First-principles data

lead(II) metavanadate [C2/m, #12] | r²SCAN+rVV10 | ΔHf: -2.27 eV atom⁻¹; vs experiment: PbV2O6 (Pnma): formation enthalpy = -1842 kJ/mol (room-temperature solution calorimetry)
TaNbO₂Br₄ [P1, #1] | HSE | computed Eg^dir: 1.94 eV
TlBa2NbO6 [Fm-3m] | r²SCAN | highest hole effective mass in any crystal direction: 0.77 mₑ | separation ΔE between the top valence band and the next lower band at the hole band edge: 0.00 eV | closest approach in energy of the next band to the lowest conduction band in the vicinity of the CBM: 1.23 eV | minimum VB1–VB2 splitting over states near the VBM: 0.00 eV | absolute CBM offset between spin channels: 0.00 eV | splitting between the spin-up and spin-down valence band maxima: 0.00 eV
AlTaO4 [P2/c] | G0W0 with spin-orbit coupling | computed VBM–CBM gap: 5.93 eV
ScTiN₂ [R3̄m, #166] | linear response in PBEsol | electron-phonon coupling constant: 0.42
Zn₂GaAsTe₂ [Imm2, #44] | r²SCAN+rVV10 | DOS effective mass of electrons mde: 0.10 mₑ | electron effective mass in the lightest direction: 0.10 mₑ | largest principal value of the conduction-band effective mass tensor: 0.12 mₑ | splitting between the lowest and next conduction bands at the conduction band minimum: 1.00 eV | DOS effective mass md* for holes: 0.84 mₑ | minimum eigenvalue of the hole effective-mass tensor: 0.28 mₑ
InSnTe [R3̄m, #166] | vdW-DF3-opt2 | exfoliation energy (E_exf): 18.5 meV/Å²
MgZr2N2I4 [C2/m] | r²SCAN+rVV10 (remark: without LO-TO splitting) | highest Γ-point phonon frequency: 624 cm⁻¹
YRuGa [Pnma, #62] | r²SCAN | V/N: 18.9 Å³/atom
KAuSe [Cmcm, #63] | r²SCAN+rVV10 | V/N: 28.6 Å³/atom; vs experiment: volume = 29.27 Å³/atom (diffraction)
NbWO5(OH) [P1] | HSE | computed VBM–CBM gap: 3.40 eV
La₂NBr [P6₃/mmc, #194] | r²SCAN | computed VBM–CBM gap: 0.00 eV
strontium dichloride [P4/nmm, #129], gap: G0W0 | the Bethe-Salpeter equation (on r²SCAN's bands) | S1 exciton binding energy (BSE): 0.693 eV | energy of the first bright exciton relative to the lowest singlet exciton: 0.000 meV | total oscillator strength f_tot of the first bright exciton: 2.85 per nm³ | exciton singlet–triplet splitting: 119.6 meV
Pt₄ZnAlSi [P4/mmm, #123] | r²SCAN | ΔHf: -0.80 eV atom⁻¹
Li₄EuP₂ [R3̄m, #166] | r²SCAN | crystal density: 3.34 g/cm^3 | formation energy ΔEcp relative to the most competing phases: -6 meV/atom | E_coh per atom: 3.14 eV atom⁻¹ | D(EF): 0.21 per eV per atom
MgCdTi₂O₆ [R3, #146] | HSE | V/N: 10.9 Å³/atom